{"compound": "rhombohedral Ni6Al5In4", "space_group": "R3, #146", "method": "DFT-PBE", "formation enthalpy [eV/atom]": -0.37}
{"compound": "tetragonal Nb3MoCo8", "space_group": "P-4m2, #115", "method": "DFT-r2SCAN", "remark": "doubtful: it includes the strain energy of another functional's geometry", "formation enthalpy [eV/atom]": -0.06}
{"compound": "Si7C", "space_group": "P-43m", "method": "DFT-PBEsol", "formation enthalpy [eV/atom]": 0.17}
{"compound": "Ag9Ga2Sn", "space_group": "P-3m1", "method": "DFT-r2SCAN", "formation enthalpy [eV/atom]": 0.04}
{"compound": "triclinic Zn4Hg5S3Te6", "space_group": "P1, #1", "method": "DFT-PBEsol", "remark": "doubtful: it includes the strain energy of another functional's geometry", "formation enthalpy [eV/atom]": -0.26}
{"compound": "2H-CuScO2", "space_group": "P63/mmc, #194", "method": "DFT-PBE", "remark": "doubtful: it includes the strain energy of another functional's geometry", "formation enthalpy [eV/atom]": -2.37}
{"compound": "CsCl-type SiRu", "experiment": "SiRu (phase not stated): formation enthalpy -84.098 kJ/mol", "method": "RPBE", "remark": "doubtful: it includes the strain energy of another functional's geometry", "formation enthalpy [eV/atom]": -0.55}
{"compound": "L10 PtFe", "space_group": "P4/mmm, #123", "experiment": "formation enthalpy -0.238 eV per atom (give or take 0.02)", "method": "DFT-PBEsol", "formation enthalpy [eV/atom]": -0.20}
{"compound": "orthorhombic W4MoN5", "space_group": "Amm2, #38", "method": "r2SCAN+SOC", "formation enthalpy [eV/atom]": -0.19}
{"compound": "trigonal InAlPSb", "space_group": "P3m1, #156", "method": "DFT-PBE", "formation enthalpy [eV/atom]": -0.22}
{"compound": "rhombohedral In2Al3P3As2", "space_group": "R3m, #160", "method": "PET-MAD-S 1.6 (machine-learned potential)", "formation enthalpy [eV/atom]": -0.54}
{"compound": "trigonal InGaBAs3", "space_group": "P3m1, #156", "method": "DFT (LDA)", "remark": "doubtful: it includes the strain energy of another functional's geometry", "formation enthalpy [eV/atom]": 0.07}
{"compound": "orthorhombic FeNiSi2", "space_group": "Pmn21, #31", "method": "DFT-PBEsol", "formation enthalpy [eV/atom]": -0.58}
{"compound": "HfSn3O8", "space_group": "Immm", "method": "MACE-MPA-0+D3(BJ) (machine-learned potential)", "formation enthalpy [eV/atom]": -2.37}
{"compound": "trigonal MoSeTe", "space_group": "P-3m1, #164", "method": "revTPSS", "remark": "doubtful: it includes the strain energy of another functional's geometry", "formation enthalpy [eV/atom]": -0.48}
{"compound": "rhombohedral Sb2SeTe2", "space_group": "R-3m, #166", "method": "SevenNet-0+D3(BJ) (machine-learned potential)", "formation enthalpy [eV/atom]": -0.19}